Within GFN1-xTB (tight binding), Ga3Al3As5P (space group Cm, monoclinic) is found to have a bulk elastic modulus of 63 GPa.
The (11-20) surface of BaS (space group P63/mmc) (8.7 Å film) was studied in WC, where its valence band maximum below the vacuum level equals 3.77 eV. When BaS (cubic, Fm-3m) is measured, the ionisation energy is 4.9 eV (298 K, photoelectric threshold).
Within HSE03, B2PSb (space group P3m1, trigonal) is found to have a computed Eg (direct) of 1.666 eV.
the (0001) β-Si3N4 surface (space group P63/m, hexagonal) (7.3 Å film) was studied in SCAN, where its computed energy gap equals 2.29 eV. Experimentally, bulk Si3N4 (amorphous) has a band gap of 5.0 eV (298 K).
Ge4Se3Te (space group Cmc21) was studied in rev-vdW-DF2, where its harmonic average of the effective mass of holes over crystal directions equals 0.341 m0.
Within PBE+D3(BJ), Sb2STe2 (space group R3m) is found to have a frequency of the lowest Γ-point optical mode (negative values denote imaginary frequencies) of 51.94 1/cm.
Within GGA-PBEsol, a neutral nickel-on-iron antisite defect (NiFe) in NiFe (space group R-3m, rhombohedral) (32-atom cell, Ni-rich) is found to have a formation energy E_f of -0.22 eV.
The (10-10) surface of wurtzite AlP (space group P63mc) (10.0 Å film) was studied in HSE06@PBE, where its computed Eg (direct) equals 2.727 eV. Measurements on bulk AlP (F-43m) find a smallest direct gap of 3.56 eV (300 K).
Within revPBE+D3(BJ), the (110) surface of Ag (space group Fm-3m) (5.7 Å film) is found to have an electron work function of 4.01 eV. When the (110) surface of Ag (Fm-3m) is measured, the work function is 4.5 eV (single crystal, (110) face).
Within rSCAN, Y3ScB8 (space group P6/mmm, hexagonal) (remark: doubtful: it includes the strain energy of another functional's geometry) is found to have an enthalpy of formation of -0.70 eV per atom.
Al3GaAs2Sb2 (space group Pm, monoclinic) was studied in r²SCAN, where its effective mass of electrons equals 0.11 m0.
Within PBE+D3(BJ), a freestanding sheet of InGaSe2 (space group P3m1, trigonal) (2 layers) is found to have an E_vac − E_CBM of 4.61 eV.
The (11-20) surface of CdHgSeTe (space group P3m1) (11.4 Å film) was studied in PBE+D3, where its E_vac − E_CBM equals 4.38 eV.
the (010) In2GaPAs2 surface (space group Imm2, orthorhombic) (4.2 Å film) was studied in PBE+D3, where its E_vac − E_CBM equals 3.74 eV.
Within r²SCAN, the (11-20) surface of TiNbCN (space group R3m) (4.6 Å film) is found to have a surface energy γ of 3.18 J m⁻².
Within GGA-PBEsol, YSc2InN4 (space group C2/m, monoclinic) (remark: without LO-TO splitting) is found to have a highest optical phonon frequency at Γ of 594 1/cm.
A (110) thin film of RuNiAl2 (about 10 Å thick, with Ge for the outermost Al) was studied in DFT-LDA, where its computed energy gap equals 0.00 eV.
The (11-20) surface of ZrMoN2 (space group P-6m2) (4.5 Å film) was studied in GGA-PBEsol, where its electron work function equals 3.55 eV.
Within GGA-PBEsol, a neutral indium-on-aluminum antisite defect (InAl) (site 2 of 3) in InAl3O6 (space group R3, rhombohedral) (40-atom cell) is found to have an average displacement of first-nearest-neighbor atoms away from the defect site of 0.149 Å and a maximum atomic displacement in the host lattice of 0.206 Å.
Within vdW-DF-cx, RhCo (space group P-6m2) is found to have a density of states N(E) averaged over approximately EF ± 0.2 eV of 1.358 states/eV per atom, a Fermi velocity averaged over the Fermi surface of 3.171 10⁵ m/s, a spin polarization near the Fermi level of 5.04 % and a largest on-site spin moment of 1.710 Bohr magnetons.
Within DFT-LDA, a bismuth-for-magnesium substitution (BiMg) in MgCdTe2 (space group P3m1, trigonal) (1 in 9) (remark: doubtful) is found to have a total magnetization of the cell of 0.499 Bohr magnetons and a largest on-site spin moment of 0.206 Bohr magnetons.
Cu3PAs (space group Pmm2, orthorhombic) was studied in DFT-LDA, where its density of states N(E) averaged over approximately EF ± 0.4 eV equals 0.482 states/eV per atom.
Within rev-vdW-DF2, a freestanding sheet of orthorhombic GeSe (1 layer) is found to have a valence band maximum below the vacuum level of 4.68 eV. When GeSe (orthorhombic (GeS-type, Pnma)) is measured, the ionisation energy is 5.47 eV (photoemission).
the (010) ZrGeSi surface (space group Fdd2, orthorhombic) (6.8 Å film) was studied in PET-OMat-S (machine-learned potential), where its surface energy γ equals 1.45 J m⁻².
Within PW91, the (11-20) InGaNAs surface (space group R3m, rhombohedral) (7.4 Å film) (remark: doubtful: the cell's symmetry or starting geometry may have kept it from a lower structure) is found to have a valence band maximum below the vacuum level of 4.65 eV.
the (11-20) hcp Y surface (7.2 Å film) was studied in DFT-LDA (remark: doubtful: it includes the strain energy of another functional's geometry), where its surface energy γ equals 1.16 J m⁻².
Within GGA-PBEsol, α-Ta2C (space group P-3m1) (under -1.5% of biaxial strain in the (0001) plane) is found to have a density of states N(E) averaged over approximately EF ± 0.4 eV of 0.277 states/eV per atom.
A neutral bromine vacancy defect (VBr) in GeBrI (space group P3m1, trigonal) (27-atom cell) was studied in r²SCAN, where its total magnetization of the cell equals 1 Bohr magnetons and its largest on-site spin moment equals 0.106 Bohr magnetons.
Within GGA-PBEsol, the (11-20) GaAlNP surface (space group P3m1, trigonal) (3.5 Å film) is found to have a computed Eg (direct) of 2.480 eV.
The (010) surface of LiSbSe2 (space group Cm) (8.6 Å film) was studied in HSE06@PBE, where its computed Eg (direct) equals 0.821 eV.
the (10-10) GaN surface (11.2 Å film) was studied in GGA-PBE, where its E_vac − E_CBM equals 4.21 eV. In the lab, it shows an electron affinity of 4.06 eV ((10-10) face, scanning tunnelling spectroscopy in vacuum).
Within PET-OMAD-S (machine-learned potential), Cd2As3P (space group C2, monoclinic) is found to have a speed of sound (shear waves, polycrystal) of 1.939 km s⁻¹ and a Debye temperature ΘD from the average sound velocity of 223.4 K.